Relaxed structures from a DFT study of Ir on Nb's site in LiNbO3 (R3c)

They can include metastable forms and reference structures, such as a clean host or a free molecule. Learned potentials proposed many of the starting structures, and made any amorphous part.

A periodic cell (IrLi16Nb15O48, charge -2), relaxed in r2SCAN with forces of up to 0.26 eV/Å left:
80
Lattice="-5.1376 -8.8986 0 -10.2753 0 0 -5.1376 -2.9662 -9.2559" pbc="T T T"
Li -5.141 -2.965 -9.218
Nb -17.958 -10.381 -8.577
Nb -12.866 -10.362 -8.567
Nb -15.404 -5.964 -8.57
Nb -10.274 -5.929 -8.537
O -14.557 -10.556 -7.681
O -17.284 -8.82 -7.671
O -12.151 -8.828 -7.68
O -14.41 -7.333 -7.671
O -9.308 -7.308 -7.661
O -11.955 -6.092 -7.666
O -6.836 -6.111 -7.685
O -9.569 -4.403 -7.66
O -11.839 -2.863 -7.684
O -9.301 -10.575 -7.624
O -14.795 -4.47 -7.6
O -6.751 -2.77 -7.625
Li -15.417 -8.908 -6.95
Li -10.283 -8.968 -6.908
Li -12.887 -4.415 -6.906
Li -7.644 -4.435 -6.919
Ir -5.143 -2.961 -6.409
Nb -7.691 -7.419 -6.253
Nb -12.851 -7.422 -6.238
Nb -10.279 -2.958 -6.24
O -16.114 -10.319 -5.356
O -13.832 -8.799 -5.352
O -11.173 -7.583 -5.36
O -8.393 -5.879 -5.366
O -11.257 -4.336 -5.367
O -10.919 -10.3 -5.289
O -8.67 -8.762 -5.348
O -16.293 -7.58 -5.349
O -13.536 -5.908 -5.347
O -6.157 -4.277 -5.263
O -13.737 -3.186 -5.289
O -8.624 -3.122 -5.347
Li -7.673 -1.519 -4.651
Li -10.275 -5.935 -4.584
Li -5.119 -5.885 -4.637
Li -2.612 -1.49 -4.645
Nb -10.323 -8.986 -3.992
Nb -7.604 -4.463 -3.999
Nb -12.892 -4.351 -3.987
Nb -15.413 -8.896 -3.915
O -9.607 -7.373 -3.06
O -11.86 -5.786 -3.06
O -9.363 -4.626 -3.06
O -11.988 -9.067 -3.022
O -6.811 -9.057 -3.031
O -14.71 -7.378 -3.023
O -6.704 -5.851 -3.022
O -4.241 -4.654 -3.009
O -12.131 -2.881 -3.021
O -7.053 -2.906 -2.991
O -9.312 -1.367 -3.022
O -4.134 -1.354 -3.007
Li -12.807 -7.368 -2.322
Li -7.764 -7.411 -2.319
Li -10.253 -3.015 -2.321
Li -5.139 -2.971 -2.333
Nb -10.276 -5.927 -1.729
Nb -5.15 -5.932 -1.608
Nb -7.694 -1.475 -1.622
Nb -2.564 -1.488 -1.605
O -11.274 -7.284 -0.753
O -13.547 -8.85 -0.706
O -8.394 -8.849 -0.711
O -6.115 -7.311 -0.717
O -13.753 -6.11 -0.701
O -8.605 -6.118 -0.747
O -10.952 -4.394 -0.74
O -5.831 -4.392 -0.721
O -3.559 -2.853 -0.722
O -8.699 -2.824 -0.694
O -6.028 -1.656 -0.715
O -11.172 -1.634 -0.709
Li -10.287 -8.861 -0.008
Li -12.811 -4.459 -0.005
Li -7.726 -4.468 -0.011

A periodic cell (IrLi16Nb15O48, atomic moments summing to 1.9 μB), relaxed in r2SCAN:
80
Lattice="-5.1376 -8.8986 0 -10.2753 0 0 -5.1376 -2.9662 -9.2559" pbc="T T T"
Li -17.975 -7.421 -9.252
Li -12.845 -7.392 -9.255
Nb -17.96 -10.372 -8.564
Nb -12.843 -10.357 -8.557
Nb -15.419 -5.952 -8.56
Nb -10.267 -5.933 -8.547
O -14.513 -10.572 -7.673
O -12.152 -8.85 -7.656
O -17.29 -8.832 -7.671
O -14.415 -7.308 -7.676
O -9.289 -7.299 -7.665
O -11.953 -6.119 -7.677
O -6.826 -6.112 -7.691
O -9.592 -4.396 -7.659
O -11.861 -2.841 -7.668
O -9.367 -10.561 -7.628
O -14.767 -4.424 -7.596
O -6.678 -2.816 -7.592
Li -15.412 -8.901 -6.926
Li -10.267 -8.908 -6.907
Li -12.845 -4.455 -6.943
Li -7.69 -4.458 -6.918
Ir -5.124 -2.95 -6.366
Nb -12.85 -7.408 -6.234
Nb -7.699 -7.416 -6.237
Nb -10.279 -2.96 -6.233
O -16.105 -10.316 -5.364
O -13.836 -8.78 -5.359
O -8.687 -8.765 -5.35
O -16.298 -7.587 -5.354
O -11.177 -7.589 -5.353
O -13.536 -5.863 -5.366
O -8.373 -5.863 -5.37
O -11.306 -4.315 -5.367
O -13.832 -3.118 -5.355
O -10.949 -10.336 -5.321
O -6.131 -4.28 -5.324
O -8.623 -3.139 -5.339
Li -5.136 -5.903 -4.66
Li -7.72 -10.362 -4.631
Li -10.256 -5.927 -4.619
Li -7.695 -1.503 -4.63
Nb -10.305 -8.955 -3.96
Nb -7.645 -4.438 -3.951
Nb -15.407 -8.894 -3.918
Nb -12.856 -4.452 -3.926
O -9.371 -4.652 -3.056
O -12.164 -2.908 -3.059
O -11.975 -9.079 -3.037
O -6.811 -9.08 -3.04
O -14.72 -7.363 -3.032
O -9.618 -7.383 -3.041
O -11.877 -5.802 -3.034
O -6.712 -5.83 -3.038
O -4.256 -4.633 -3.045
O -7.04 -2.911 -3.001
O -9.295 -1.364 -3.033
O -4.139 -1.364 -3.034
Li -12.839 -7.417 -2.305
Li -7.725 -7.434 -2.343
Li -10.256 -2.988 -2.336
Li -5.138 -2.966 -2.318
Nb -10.249 -5.938 -1.653
Nb -5.149 -5.934 -1.61
Nb -7.701 -1.471 -1.606
Nb -2.566 -1.489 -1.611
O -8.371 -8.854 -0.702
O -13.538 -8.836 -0.715
O -11.272 -7.285 -0.73
O -6.122 -7.308 -0.712
O -13.754 -6.112 -0.709
O -8.589 -6.124 -0.709
O -10.945 -4.408 -0.733
O -5.828 -4.395 -0.73
O -3.563 -2.853 -0.734
O -8.708 -2.823 -0.703
O -11.17 -1.66 -0.717
O -6.032 -1.656 -0.717
Li -15.402 -8.902 -0.032
Li -10.269 -8.893 -0.001

A periodic cell (IrLi16Nb15O48, charge +2, atomic moments summing to 1.8 μB), relaxed in r2SCAN with forces of up to 0.22 eV/Å left:
80
Lattice="-5.1376 -8.8986 0 -10.2753 0 0 -5.1376 -2.9662 -9.2559" pbc="T T T"
Li -12.828 -7.36 -9.246
Li -7.751 -7.421 -9.241
Li -10.243 -3.003 -9.247
Nb -17.95 -10.378 -8.568
Nb -12.853 -10.338 -8.58
Nb -15.432 -5.952 -8.559
Nb -10.269 -5.935 -8.566
O -14.501 -10.587 -7.672
O -17.311 -8.844 -7.667
O -14.417 -7.28 -7.667
O -9.262 -7.28 -7.678
O -11.948 -6.151 -7.686
O -9.62 -4.385 -7.675
O -9.393 -10.602 -7.594
O -12.143 -8.873 -7.634
O -6.803 -6.092 -7.648
O -14.761 -4.363 -7.588
O -11.888 -2.844 -7.634
O -6.666 -2.838 -7.576
Li -12.802 -4.506 -6.966
Li -15.41 -8.901 -6.902
Li -10.246 -8.852 -6.949
Li -7.767 -4.464 -6.949
Ir -5.145 -2.959 -6.361
Nb -12.848 -7.417 -6.233
Nb -7.701 -7.415 -6.233
Nb -10.277 -2.958 -6.235
O -10.95 -10.449 -5.358
O -16.091 -10.32 -5.366
O -13.841 -8.776 -5.363
O -8.731 -8.771 -5.372
O -16.307 -7.598 -5.356
O -13.511 -5.85 -5.375
O -8.357 -5.849 -5.356
O -11.312 -4.312 -5.357
O -6.04 -4.251 -5.356
O -8.592 -3.171 -5.365
O -13.871 -3.089 -5.363
O -11.167 -7.627 -5.346
Li -10.268 -5.928 -4.667
Li -7.697 -10.331 -4.612
Li -15.385 -5.95 -4.622
Li -7.742 -1.5 -4.605
Nb -15.408 -8.896 -3.919
Nb -10.256 -8.862 -3.909
Nb -12.821 -4.489 -3.907
Nb -7.738 -4.445 -3.9
O -11.945 -9.09 -3.067
O -6.816 -9.093 -3.052
O -6.718 -5.807 -3.059
O -4.255 -4.631 -3.079
O -12.168 -2.916 -3.067
O -7.026 -2.906 -3.057
O -4.142 -1.373 -3.076
O -14.733 -7.351 -3.046
O -9.583 -7.36 -2.997
O -11.861 -5.826 -2.998
O -9.395 -4.629 -3.01
O -9.278 -1.362 -3.045
Li -12.874 -7.445 -2.321
Li -7.672 -7.442 -2.335
Li -5.14 -2.966 -2.339
Li -10.272 -2.932 -2.328
Nb -10.278 -5.926 -1.579
Nb -5.146 -5.921 -1.62
Nb -7.697 -1.477 -1.613
Nb -2.571 -1.495 -1.62
O -8.36 -8.851 -0.71
O -13.522 -8.83 -0.729
O -11.257 -7.302 -0.688
O -6.133 -7.296 -0.718
O -13.766 -6.127 -0.701
O -8.601 -6.092 -0.677
O -10.973 -4.4 -0.689
O -5.829 -4.388 -0.745
O -3.566 -2.854 -0.748
O -8.713 -2.813 -0.706
O -11.174 -1.662 -0.709
O -6.029 -1.658 -0.733
Li -15.398 -8.897 -0.114

A periodic cell (IrLi16Nb15O48, charge +4), relaxed in r2SCAN with forces of up to 0.64 eV/Å left:
80
Lattice="-5.1376 -8.8986 0 -10.2753 0 0 -5.1376 -2.9662 -9.2559" pbc="T T T"
Li -7.804 -7.438 -9.246
Li -12.822 -7.318 -9.244
Nb -17.873 -10.361 -8.606
Nb -12.887 -10.311 -8.591
Nb -15.449 -6.001 -8.584
Nb -10.274 -5.931 -8.569
O -14.511 -10.597 -7.665
O -17.32 -8.833 -7.658
O -14.406 -7.269 -7.655
O -9.231 -7.25 -7.67
O -11.939 -6.181 -7.671
O -9.659 -4.369 -7.673
O -12.123 -8.908 -7.581
O -6.769 -6.043 -7.574
O -11.948 -2.835 -7.56
O -9.39 -10.638 -7.535
O -14.775 -4.34 -7.548
O -6.658 -2.823 -7.523
Li -10.233 -8.789 -6.972
Li -12.774 -4.541 -6.958
Li -7.826 -4.47 -6.96
Li -15.406 -8.898 -6.868
Ir -5.135 -2.961 -6.391
Nb -12.847 -7.42 -6.213
Nb -7.701 -7.414 -6.215
Nb -10.283 -2.958 -6.22
O -10.91 -10.495 -5.368
O -13.845 -8.77 -5.35
O -8.76 -8.79 -5.383
O -13.505 -5.829 -5.37
O -6.001 -4.223 -5.389
O -8.571 -3.192 -5.376
O -13.9 -3.11 -5.365
O -16.081 -10.322 -5.346
O -16.316 -7.607 -5.339
O -11.163 -7.629 -5.317
O -8.358 -5.852 -5.324
O -11.307 -4.315 -5.322
Li -10.276 -5.929 -4.785
Li -7.682 -10.312 -4.584
Li -15.36 -5.981 -4.583
Li -7.781 -1.503 -4.568
Nb -15.409 -8.897 -3.906
Nb -10.243 -8.821 -3.877
Nb -12.794 -4.503 -3.877
Nb -7.776 -4.459 -3.877
O -11.929 -9.09 -3.058
O -4.259 -4.629 -3.092
O -7.009 -2.901 -3.103
O -4.138 -1.373 -3.088
O -6.814 -9.105 -3.039
O -14.747 -7.345 -3.032
O -6.729 -5.799 -3.043
O -9.412 -4.598 -2.953
O -12.164 -2.922 -3.046
O -9.258 -1.355 -3.039
O -9.556 -7.344 -2.95
O -11.868 -5.845 -2.942
Li -5.139 -2.966 -2.365
Li -12.907 -7.467 -2.348
Li -7.638 -7.46 -2.341
Li -10.273 -2.883 -2.336
Nb -10.27 -5.917 -1.578
Nb -5.155 -5.917 -1.611
Nb -7.69 -1.474 -1.604
Nb -2.572 -1.503 -1.611
O -13.511 -8.827 -0.712
O -8.341 -8.846 -0.696
O -6.135 -7.287 -0.686
O -13.778 -6.146 -0.672
O -5.828 -4.386 -0.738
O -3.566 -2.853 -0.74
O -8.714 -2.804 -0.696
O -11.174 -1.667 -0.683
O -6.024 -1.663 -0.735
O -11.215 -7.319 -0.643
O -8.607 -6.058 -0.634
O -11.004 -4.415 -0.642
Li -15.395 -8.896 -0.229
Li -5.054 -0.073 -0.002

A periodic cell (IrLi16Nb15O48, charge -3, atomic moments summing to 0.9 μB), relaxed in r2SCAN with forces of up to 0.19 eV/Å left:
80
Lattice="-5.1376 -8.8986 0 -10.2753 0 0 -5.1376 -2.9662 -9.2559" pbc="T T T"
Li -10.284 -11.842 -9.227
Nb -17.959 -10.373 -8.571
Nb -12.862 -10.403 -8.612
Nb -15.407 -5.957 -8.568
Nb -10.259 -5.975 -8.592
O -14.566 -10.535 -7.667
O -17.275 -8.823 -7.663
O -14.426 -7.325 -7.667
O -9.298 -7.328 -7.658
O -6.836 -6.111 -7.685
O -11.853 -2.86 -7.683
O -9.307 -10.568 -7.624
O -12.186 -8.845 -7.644
O -11.962 -6.078 -7.649
O -14.787 -4.469 -7.595
O -9.603 -4.416 -7.625
O -6.754 -2.792 -7.628
Li -10.301 -8.975 -6.923
Li -15.405 -8.907 -6.945
Li -12.876 -4.415 -6.914
Li -7.666 -4.444 -6.937
Ir -5.144 -2.962 -6.41
Nb -12.807 -7.408 -6.287
Nb -10.235 -2.968 -6.288
Nb -7.703 -7.419 -6.248
O -16.304 -7.571 -5.351
O -11.152 -7.578 -5.357
O -8.398 -5.877 -5.366
O -16.117 -10.321 -5.344
O -10.925 -10.3 -5.289
O -13.834 -8.75 -5.317
O -8.663 -8.772 -5.338
O -13.542 -5.903 -5.331
O -11.255 -4.288 -5.323
O -6.146 -4.287 -5.258
O -13.742 -3.177 -5.293
O -8.599 -3.117 -5.345
Li -7.674 -1.499 -4.667
Li -2.598 -1.506 -4.657
Li -15.392 -5.902 -4.642
Li -10.276 -5.916 -4.589
Nb -10.325 -8.983 -3.988
Nb -15.398 -8.939 -3.97
Nb -7.601 -4.454 -3.992
Nb -12.891 -4.389 -4.035
O -9.602 -7.376 -3.055
O -11.857 -5.801 -3.056
O -9.362 -4.625 -3.06
O -11.989 -9.063 -3.017
O -6.815 -9.048 -3.019
O -14.747 -7.392 -2.99
O -6.721 -5.849 -3.021
O -4.25 -4.63 -2.988
O -12.163 -2.905 -2.988
O -7.04 -2.908 -2.985
O -9.303 -1.386 -3.021
O -4.149 -1.351 -3.004
Li -12.823 -7.379 -2.337
Li -7.752 -7.417 -2.32
Li -10.269 -3.024 -2.339
Li -5.126 -2.97 -2.322
Nb -10.282 -5.931 -1.725
Nb -5.112 -5.94 -1.657
Nb -2.519 -1.477 -1.66
Nb -7.706 -1.476 -1.618
O -13.554 -8.851 -0.702
O -8.406 -8.843 -0.702
O -11.27 -7.291 -0.746
O -6.122 -7.267 -0.674
O -13.733 -6.11 -0.701
O -8.616 -6.108 -0.745
O -10.956 -4.395 -0.738
O -5.837 -4.394 -0.705
O -8.693 -2.834 -0.688
O -3.564 -2.801 -0.683
O -11.152 -1.631 -0.707
O -6.042 -1.647 -0.715
Li -10.282 -8.878 -0.014
Li -7.712 -4.484 -0.011
Li -12.814 -4.436 -0.019

A periodic cell (IrLi16Nb15O48, charge -1, atomic moments summing to 0.9 μB), relaxed in r2SCAN with forces of up to 0.25 eV/Å left:
80
Lattice="-5.1376 -8.8986 0 -10.2753 0 0 -5.1376 -2.9662 -9.2559" pbc="T T T"
Nb -17.958 -10.374 -8.57
Nb -12.856 -10.366 -8.561
Nb -15.417 -5.952 -8.562
Nb -10.271 -5.929 -8.539
O -14.531 -10.562 -7.673
O -17.281 -8.821 -7.674
O -12.159 -8.844 -7.668
O -14.419 -7.309 -7.671
O -9.299 -7.304 -7.663
O -11.956 -6.104 -7.667
O -6.832 -6.109 -7.687
O -9.577 -4.4 -7.659
O -11.838 -2.851 -7.689
O -9.319 -10.55 -7.628
O -14.786 -4.428 -7.588
O -6.713 -2.807 -7.617
Li -15.414 -8.905 -6.941
Li -10.274 -8.938 -6.917
Li -12.865 -4.423 -6.926
Li -7.667 -4.445 -6.918
Ir -5.131 -2.943 -6.383
Nb -12.849 -7.413 -6.232
Nb -7.699 -7.42 -6.244
Nb -10.282 -2.963 -6.234
O -16.108 -10.316 -5.361
O -13.834 -8.79 -5.355
O -8.681 -8.771 -5.351
O -16.298 -7.583 -5.35
O -11.175 -7.597 -5.358
O -8.39 -5.878 -5.366
O -11.283 -4.327 -5.369
O -10.939 -10.339 -5.317
O -13.54 -5.892 -5.35
O -6.144 -4.287 -5.262
O -13.758 -3.16 -5.332
O -8.627 -3.131 -5.337
Li -7.735 -10.385 -4.665
Li -10.273 -5.931 -4.601
Li -5.127 -5.896 -4.639
Li -7.69 -1.518 -4.642
Nb -10.304 -8.968 -3.968
Nb -7.606 -4.456 -3.984
Nb -12.888 -4.393 -3.956
Nb -15.412 -8.895 -3.917
O -9.613 -7.392 -3.054
O -11.868 -5.785 -3.058
O -9.366 -4.649 -3.056
O -11.976 -9.075 -3.034
O -6.815 -9.072 -3.038
O -14.717 -7.369 -3.028
O -6.711 -5.847 -3.017
O -4.248 -4.64 -3.015
O -12.147 -2.896 -3.034
O -7.055 -2.908 -2.991
O -9.305 -1.363 -3.024
O -4.14 -1.372 -3.029
Li -12.818 -7.386 -2.324
Li -7.746 -7.423 -2.331
Li -10.248 -3.007 -2.34
Li -5.148 -2.971 -2.317
Nb -10.262 -5.916 -1.694
Nb -5.153 -5.938 -1.603
Nb -7.7 -1.473 -1.613
Nb -2.562 -1.488 -1.608
O -11.269 -7.276 -0.754
O -8.386 -8.851 -0.712
O -13.539 -8.84 -0.712
O -6.117 -7.314 -0.71
O -13.751 -6.11 -0.708
O -8.599 -6.125 -0.727
O -10.948 -4.39 -0.731
O -5.83 -4.395 -0.721
O -3.56 -2.85 -0.726
O -8.706 -2.819 -0.691
O -6.03 -1.657 -0.717
O -11.172 -1.641 -0.703
Li -15.402 -8.89 -0.001
Li -10.284 -8.871 -0.01
Li -12.825 -4.456 -0.002
Li -7.718 -4.45 -0.008

A periodic cell (IrLi16Nb15O48, charge +1, atomic moments summing to 2.8 μB), relaxed in r2SCAN with forces of up to 0.21 eV/Å left:
80
Lattice="-5.1376 -8.8986 0 -10.2753 0 0 -5.1376 -2.9662 -9.2559" pbc="T T T"
Li -10.26 -2.978 -9.252
Li -12.837 -7.383 -9.248
Li -7.723 -7.418 -9.245
Nb -17.961 -10.38 -8.557
Nb -12.847 -10.363 -8.557
Nb -15.419 -5.942 -8.557
Nb -10.27 -5.933 -8.556
O -14.518 -10.574 -7.675
O -12.154 -8.857 -7.654
O -17.301 -8.843 -7.669
O -14.42 -7.288 -7.67
O -9.278 -7.29 -7.668
O -11.951 -6.131 -7.677
O -6.808 -6.108 -7.669
O -9.605 -4.392 -7.666
O -11.871 -2.846 -7.659
O -9.384 -10.596 -7.605
O -14.758 -4.382 -7.59
O -6.696 -2.83 -7.595
Li -15.41 -8.899 -6.918
Li -10.262 -8.889 -6.941
Li -12.825 -4.475 -6.945
Li -7.724 -4.461 -6.934
Ir -5.144 -2.96 -6.343
Nb -12.846 -7.414 -6.235
Nb -7.702 -7.419 -6.236
Nb -10.278 -2.956 -6.236
O -10.949 -10.402 -5.368
O -16.098 -10.318 -5.364
O -13.841 -8.777 -5.361
O -8.712 -8.778 -5.362
O -16.307 -7.591 -5.353
O -11.17 -7.621 -5.35
O -13.521 -5.862 -5.365
O -8.362 -5.856 -5.365
O -11.303 -4.311 -5.361
O -6.073 -4.275 -5.366
O -8.604 -3.155 -5.351
O -13.83 -3.111 -5.356
Li -7.707 -10.355 -4.622
Li -15.393 -5.925 -4.642
Li -10.26 -5.93 -4.638
Li -7.718 -1.497 -4.639
Nb -15.408 -8.896 -3.917
Nb -10.263 -8.895 -3.919
Nb -12.841 -4.461 -3.917
Nb -7.709 -4.44 -3.917
O -11.951 -9.09 -3.062
O -6.715 -5.812 -3.055
O -4.251 -4.636 -3.054
O -12.167 -2.909 -3.057
O -6.817 -9.084 -3.047
O -14.727 -7.361 -3.034
O -9.593 -7.365 -3.021
O -11.863 -5.81 -3.017
O -9.382 -4.638 -3.034
O -7.023 -2.907 -3.047
O -9.286 -1.365 -3.039
O -4.145 -1.364 -3.046
Li -12.849 -7.427 -2.316
Li -7.695 -7.429 -2.336
Li -10.268 -2.961 -2.33
Li -5.133 -2.97 -2.325
Nb -10.273 -5.927 -1.597
Nb -5.147 -5.927 -1.612
Nb -7.701 -1.475 -1.612
Nb -2.566 -1.489 -1.612
O -13.53 -8.836 -0.724
O -8.371 -8.849 -0.71
O -11.27 -7.296 -0.713
O -6.134 -7.297 -0.719
O -13.761 -6.123 -0.697
O -8.605 -6.106 -0.698
O -10.96 -4.392 -0.711
O -5.828 -4.389 -0.737
O -3.563 -2.85 -0.736
O -8.705 -2.824 -0.709
O -11.169 -1.657 -0.712
O -6.033 -1.657 -0.727
Li -15.409 -8.89 -0.069

A periodic cell (IrLi16Nb15O48, charge +3, atomic moments summing to 0.9 μB), relaxed in r2SCAN with forces of up to 0.46 eV/Å left:
80
Lattice="-5.1376 -8.8986 0 -10.2753 0 0 -5.1376 -2.9662 -9.2559" pbc="T T T"
Li -7.768 -7.421 -9.233
Li -12.824 -7.327 -9.248
Li -10.229 -3.021 -9.247
Nb -17.936 -10.374 -8.576
Nb -12.874 -10.314 -8.607
Nb -15.436 -5.963 -8.56
Nb -10.268 -5.94 -8.572
O -14.495 -10.599 -7.672
O -17.314 -8.842 -7.668
O -14.415 -7.279 -7.663
O -9.251 -7.274 -7.679
O -11.946 -6.175 -7.691
O -9.641 -4.384 -7.674
O -9.4 -10.599 -7.573
O -12.133 -8.9 -7.603
O -6.801 -6.076 -7.631
O -14.77 -4.358 -7.583
O -11.909 -2.835 -7.605
O -6.646 -2.829 -7.554
Li -10.234 -8.829 -6.963
Li -12.778 -4.53 -6.996
Li -7.807 -4.482 -6.954
Li -15.41 -8.899 -6.888
Ir -5.159 -2.958 -6.382
Nb -12.844 -7.417 -6.228
Nb -7.699 -7.416 -6.228
Nb -10.277 -2.959 -6.231
O -10.947 -10.458 -5.376
O -16.085 -10.321 -5.36
O -13.84 -8.771 -5.358
O -8.738 -8.776 -5.375
O -16.307 -7.603 -5.354
O -13.506 -5.831 -5.383
O -6.027 -4.252 -5.38
O -8.582 -3.183 -5.373
O -13.919 -3.093 -5.387
O -11.164 -7.617 -5.331
O -8.354 -5.85 -5.348
O -11.318 -4.31 -5.344
Li -10.257 -5.922 -4.706
Li -7.678 -10.299 -4.59
Li -15.375 -5.969 -4.622
Li -7.759 -1.5 -4.583
Nb -15.403 -8.895 -3.918
Nb -10.251 -8.837 -3.9
Nb -12.801 -4.507 -3.893
Nb -7.755 -4.447 -3.889
O -11.936 -9.093 -3.068
O -6.812 -9.101 -3.051
O -6.724 -5.806 -3.056
O -4.264 -4.625 -3.107
O -12.168 -2.924 -3.065
O -7.029 -2.908 -3.063
O -4.139 -1.379 -3.101
O -9.57 -7.355 -2.973
O -14.736 -7.347 -3.044
O -11.868 -5.846 -2.971
O -9.41 -4.627 -2.996
O -9.272 -1.357 -3.043
Li -7.654 -7.452 -2.358
Li -5.142 -2.964 -2.356
Li -12.888 -7.466 -2.325
Li -10.267 -2.916 -2.334
Nb -10.283 -5.92 -1.569
Nb -5.146 -5.918 -1.623
Nb -7.693 -1.479 -1.611
Nb -2.574 -1.5 -1.624
O -3.572 -2.856 -0.753
O -13.512 -8.824 -0.732
O -8.354 -8.849 -0.71
O -11.24 -7.305 -0.664
O -6.126 -7.295 -0.706
O -13.767 -6.128 -0.699
O -8.596 -6.069 -0.654
O -10.985 -4.406 -0.674
O -5.829 -4.389 -0.749
O -8.721 -2.805 -0.702
O -11.185 -1.664 -0.699
O -6.028 -1.662 -0.732
Li -15.389 -8.901 -0.207

A periodic cell (IrLi38Nb37O114, charge -2), relaxed in r2SCAN:
190
Lattice="7.7065 10.3818 4.6279 12.8441 -1.4831 -4.6279 -5.1376 11.8649 -4.6279" pbc="T T T"
Li 7.708 10.383 -9.227
O 8.36 8.901 -7.62
O 6.102 10.556 -7.62
O 8.663 11.684 -7.621
Li 5.185 8.907 -6.918
Li 10.244 8.931 -6.91
Li 7.695 13.297 -6.91
Ir 7.709 10.38 -6.407
Nb 10.274 5.929 -6.246
Nb 2.571 10.384 -6.246
Nb 10.28 14.827 -6.246
O 12.165 3.015 -5.376
O 9.28 4.555 -5.376
O 11.954 5.746 -5.378
O 6.805 5.755 -5.379
O 4.441 7.457 -5.372
O 1.571 9.02 -5.378
O 11.873 9.013 -5.373
O -0.899 10.204 -5.376
O 1.878 11.932 -5.376
O 12.167 11.912 -5.379
O 4.153 13.476 -5.38
O 6.81 14.673 -5.371
O 11.968 14.655 -5.376
O 9.6 16.375 -5.378
O 11.859 17.923 -5.375
O 9.601 7.44 -5.347
O 6.686 9.033 -5.295
O 4.216 10.213 -5.346
O 9.385 10.168 -5.294
O 7.053 11.94 -5.296
O 9.308 13.488 -5.347
Li 7.718 7.45 -4.655
Li 5.167 11.84 -4.662
Li 10.243 11.852 -4.658
Li 10.285 2.971 -4.624
Li 2.588 7.436 -4.613
Li 12.818 7.419 -4.613
Li 0.003 11.854 -4.624
Li 7.719 16.287 -4.613
Li 12.837 16.318 -4.624
Nb 12.887 4.457 -3.954
Nb -0.011 8.856 -3.954
Nb 5.26 8.891 -3.995
Nb 10.222 9.005 -3.994
Nb 7.643 13.245 -3.994
Nb 10.248 17.826 -3.954
Nb 10.26 -0.002 -3.922
Nb 7.707 4.46 -3.941
Nb 2.581 13.341 -3.941
Nb 12.835 13.339 -3.941
Nb -2.559 13.361 -3.922
Nb 15.423 17.781 -3.922
O 8.565 -0.167 -3.062
O 5.83 1.542 -3.053
O 10.96 1.547 -3.062
O 3.566 3.078 -3.052
O 8.695 3.091 -3.066
O 13.853 3.077 -3.064
O 6.03 4.271 -3.061
O 11.189 4.269 -3.071
O 13.542 5.99 -3.06
O 0.989 7.523 -3.06
O 11.301 7.557 -3.059
O -1.69 8.711 -3.064
O 3.466 8.68 -3.059
O 0.675 10.421 -3.071
O 16.104 10.444 -3.051
O -1.568 11.98 -3.062
O 13.838 11.983 -3.061
O 0.901 13.171 -3.067
O 16.301 13.173 -3.054
O -1.855 14.912 -3.062
O 3.255 14.888 -3.061
O 8.357 14.904 -3.06
O 13.527 14.88 -3.066
O 0.993 16.426 -3.053
O 16.414 16.397 -3.062
O 11.26 16.451 -3.071
O 3.455 17.619 -3.051
O 8.592 17.628 -3.06
O 13.731 17.613 -3.063
O 10.962 19.353 -3.064
O 3.265 5.961 -3.038
O 8.4 5.98 -3.049
O 6.136 7.496 -3.023
O 8.609 8.703 -3.018
O 13.756 8.743 -3.038
O 5.805 10.439 -3.018
O 10.992 10.461 -3.024
O 3.549 11.982 -3.047
O 8.71 11.999 -3.018
O 5.996 13.184 -3.024
O 11.173 13.18 -3.048
O 6.102 16.437 -3.038
Li 10.296 5.961 -2.353
Li 2.588 10.349 -2.353
Li 10.242 14.831 -2.352
Li 7.708 1.491 -2.316
Li 0.022 5.931 -2.307
Li 5.147 5.925 -2.301
Li 15.405 5.948 -2.307
Li 7.708 10.38 -2.343
Li 12.847 10.39 -2.301
Li 0.01 14.826 -2.316
Li 5.131 14.825 -2.301
Li 15.408 14.824 -2.316
Li 7.698 19.262 -2.307
Nb 12.773 7.425 -1.655
Nb 2.617 7.471 -1.655
Nb 7.734 16.244 -1.654
Nb 0 2.959 -1.615
Nb 5.144 2.965 -1.618
Nb 10.286 2.984 -1.633
Nb 7.708 7.417 -1.615
Nb 17.99 7.415 -1.615
Nb 0.015 11.847 -1.634
Nb 5.143 11.862 -1.616
Nb 10.275 11.861 -1.615
Nb 15.412 11.867 -1.618
Nb 2.568 16.309 -1.618
Nb 12.826 16.31 -1.634
Nb 5.135 20.767 -1.615
O 1.58 6.077 -0.758
O 14.5 7.225 -0.758
O 7.045 17.84 -0.757
O 1.879 0.052 -0.728
O 4.164 1.596 -0.746
O 1.681 2.78 -0.734
O 6.822 2.798 -0.748
O 4.462 4.51 -0.74
O 9.584 4.512 -0.746
O 6.727 6.041 -0.725
O 11.846 6.042 -0.734
O 4.259 7.239 -0.725
O 9.384 7.237 -0.732
O 1.883 8.966 -0.733
O 7.021 8.954 -0.727
O 12.154 8.965 -0.725
O 17.305 8.961 -0.733
O 4.148 10.501 -0.731
O 9.289 10.498 -0.726
O 14.416 10.504 -0.74
O 19.567 10.496 -0.728
O 1.688 11.691 -0.746
O 6.816 11.691 -0.726
O 11.957 11.701 -0.726
O 17.088 11.704 -0.745
O 4.441 13.399 -0.726
O 9.593 13.404 -0.732
O 14.719 13.405 -0.747
O 1.584 14.939 -0.747
O 6.712 14.938 -0.725
O 11.853 14.939 -0.746
O 4.248 16.128 -0.74
O 9.396 16.134 -0.733
O 1.872 17.842 -0.746
O 4.139 19.4 -0.734
O 1.679 20.594 -0.728
Li 7.708 4.447 0.004
Li 2.578 4.473 -0.016
Li 5.139 8.903 0.001
Li 10.272 8.894 0.001
Li 15.39 8.891 -0.015
Li 2.57 13.347 0.003
Li 7.713 13.344 0.002
Li 12.847 13.348 0.004
Li 5.157 17.777 -0.015
Nb 5.146 5.935 0.701
Nb 10.273 5.929 0.697
Nb 2.571 10.383 0.697
Nb 7.708 10.38 0.697
Nb 12.838 10.383 0.701
Nb 5.14 14.821 0.7
Nb 10.28 14.827 0.697
O 3.472 5.775 1.572
O 5.837 7.477 1.582
O 10.952 7.476 1.573
O 3.571 9.023 1.573
O 8.692 9.013 1.579
O 13.815 9.014 1.572
O 6.032 10.213 1.579
O 11.158 10.212 1.582
O 8.401 11.915 1.58
O 6.13 13.453 1.581
O 8.601 14.641 1.573
O 5.838 16.351 1.572
Li 7.709 7.408 2.323
Li 5.135 11.866 2.324
Li 10.282 11.868 2.323
